Within HSE06, magnesium indium selenide (space group Fd-3m) (remark: without LO-TO splitting) is found to have a maximum zone-center phonon frequency (no LO-TO splitting) of 255 1/cm.
Within r2SCAN, intermetallic Hf4NiZn (space group Cmmm) (in the unit cell of Hf4PdZn) is found to have an average distance from each atom to its closest neighbor of 2.880 Å and an average Ni-site bond length (12 nearest neighbors) of 2.982 Å.
Within SevenNet-l3i5 (machine-learned potential), rubidium actinium lanthanum selenide (Rb2AcLaSe4) (space group P2/m) is found to have a GH of 15.40 GPa, an aggregate Young's modulus Y (VRH) of 38.98 GPa, a ν_VRH of 0.266, an aggregate compressional wave velocity VP of 3.132 km s⁻¹, a transverse acoustic velocity vT in polycrystalline form of 1.770 km s⁻¹ and a θD^el of 177.5 K.
Within PBEsol, cesium hafnium selenide (Cs2HfSe3) (space group Cmcm) is found to have an electron band mass of 0.49 mₑ.
Within mBEEF, tantalum tungsten niobium phosphide (TaW2NbP4) (space group P-6m2) is found to have a cell volume per atom of 14.8 Å^3/atom.
Within PBEsol, InSeS (space group P21/c) (remark: without LO-TO splitting) is found to have a maximum zone-center phonon frequency (no LO-TO splitting) of 331 1/cm.
SnGe4SiN8 (space group R3m) was studied in evGW@r²SCAN, where its calculated minimum vertical band gap equals 2.759 eV.
Within optB88-vdW, BiSbTe2I2 (space group Pm) is found to have an electron band mass of 0.38 mₑ.
Within PET-OMat-S (machine-learned potential), Ga3AlP3As (space group Pmm2) is found to have a cell volume per atom of 21.5 Å^3/atom.
Within HSE06, SrSiN2 (space group I-42d) is found to have an electron band mass of 0.96 mₑ.
Within r²SCAN+rVV10, lithium nickel silicide (LiNi2Si) (space group Fm-3m) is found to have a cell volume per atom of 10.3 Å^3/atom.
intermetallic ZrAgZn (space group P-6m2) was studied in r2SCAN, where its cell volume per atom equals 17.7 Å^3/atom.
Zr3GeO8 (space group C2/m) was studied in PBEsol, where its ε(0) equals 71.5.
Within HSE06, In3Al2AsSb4 (space group R3m) is found to have a calculated E_gap of 0.31 eV.
GaAl5N4P2 (space group P3m1) (pressure: 4.5 GPa) was studied in WC, where its calculated E_gap equals 0.00 eV.
Ag2AuAsSe4 (space group I-4) was studied in PBEsol, where its E_form equals 0.02 eV/atom.
Within MACE-MPA-0 (machine-learned potential), manganese copper germanide (Mn2CuGe) (space group P4/mmm) is found to have a cell volume per atom of 12.9 Å^3/atom.
MgZn4SeTe4 (space group Imm2) was studied in DD-r²SCANH+SOC, where its calculated minimum vertical band gap equals 2.462 eV.
intermetallic Hf2W (space group I4/mmm) was studied in r²SCAN+SOC, where its cell volume per atom equals 19.9 Å^3/atom.
Ag2VPO6 (space group C2/m) (pressure: 4 GPa) was studied in HSE06, where its calculated E_gap equals 3.20 eV.
sodium tantalum bismuth oxide (Na3Ta2BiO9) (space group P-3m1) was studied in HSE12, where its calculated minimum vertical band gap equals 4.407 eV.
TaCoRh (space group C2/m) (-1.5% biaxial strain in the (001) plane, other dimensions held) was studied in PBEsol, where its min. optical phonon freq. at Γ (imag. as negative) equals 113.4 1/cm.
tetragonal diiron boride (space group I4/mcm) was studied in SevenNet-l3i5 (machine-learned potential), where its cell volume per atom equals 9.0 Å^3/atom. Experiment gives it a volume of 9.24 Å³/atom (diffraction).
Ruddlesden-Popper barium orthostannate (space group I4/mmm) (-1% [110] uniaxial strain) was studied in AM05, where its direction-averaged optical dielectric constant equals 4.261 and its directionally averaged long-wavelength refractive index equals 2.064.